We ran r2SCAN-L on Heusler TiCu2Al (-1% (110) biaxial strain) and found that its mean atomic volume is 13.3 Å^3/atom. In the lab, unstrained TiCu2Al (Fm-3m) shows a volume of 13.66 Å³/atom (diffraction).
We ran SevenNet-l3i5 (machine-learned potential) on In2GaAlP4 (space group R3m) and found that its mean atomic volume is 23.5 Å^3/atom.
When HfTi2SiC4 (space group P3m1) (+0.8% biaxial strain in the (0001) plane) is calculated with r2SCAN+D3(BJ)-ATM, the mean atomic volume is 13.0 Å^3/atom.
We ran HSE03 on TaAgAl (space group I4mm) and found that its mean atomic volume is 16.7 Å^3/atom.
When Hg2Ge2Sb3As (space group C2) is calculated with LDA, the mean atomic volume is 29.3 Å^3/atom.
When HfTa2Pt2S10 (space group C2/m) is calculated with r2SCAN+D3(BJ), the mean atomic volume is 20.1 Å^3/atom.
We ran HSE06+D3(BJ) on InAlTe3 (space group C2/m) and found that its mean atomic volume is 31.2 Å^3/atom.
When ScIrGa2 (space group Cmcm) (+1.5% uniaxial strain along [010]) is calculated with HSE06, the mean atomic volume is 16.9 Å^3/atom.